Calculations on FeSi-type RhSi with PBE yield a mean atomic volume of 13 Å3/atom. When RhSi (P21/c) is measured, the volume is 13.04 Å³/atom (diffraction).
With PBE, we obtain for a neutral As vacancy in GaInAsSb (R3m) (28-atom cell, from the pure elements) (remark: doubtful) a formation energy E_f of 2.4 eV.